Calculated properties

## Ba2NiZn in R3m, rhombohedral
vdW-DF3-opt2 results
mean density of states in a window of roughly ±0.2 eV centred on E_F: 0.791 states/eV per atom
mean Fermi velocity ⟨v_F⟩: 3.032 10⁵ m/s

## Y4SbP2Se in P2/m
BEEF-vdW results
enthalpy of formation: -1.6 eV atom⁻¹

## B20 PtAl in P213
vdW-DF3-opt1 results
calculated band gap: 0.0 eV
observed: band gap = 0 eV (cubic chiral B20 (FeSi type), metallic, no gap)

## ZrWVN2 in Cc, monoclinic
SG4 results
V/N: 12 Å³/atom

## AgAlO2 in Pna21, -1.2% biaxial strain in the (001) plane
r²SCAN results
cell length a: 5.329 angstrom
lattice constant b: 6.886 angstrom
unit-cell edge length c: 5.483 angstrom
volumetric mass density: 5.508 g/cm^3
mean NN distance: 1.899 angstrom
minimum first-shell coordination distance d_min of O: 1.753 angstrom
observed: AgAlO2 (Pna21): a = 5.431, b = 6.98, c = 5.375 Å (diffraction, on the paper's own axes)

## SrAg2Te2 in I4/mmm, tetragonal
HSE03 results
calculated minimum vertical band gap: 1.113 eV

## Mn3PtAs in P-4m2, tetragonal
rev-vdW-DF2 results
mean density of states in a window of roughly ±0.4 eV centred on E_F: 0.809 states/eV per atom
max. atomic spin moment m_s: 3.196 Bohr magnetons

## Ti4Ag in I4/mmm, tetragonal
SevenNet-l3i5 (machine-learned potential) results
enthalpy of formation: 0.0 eV atom⁻¹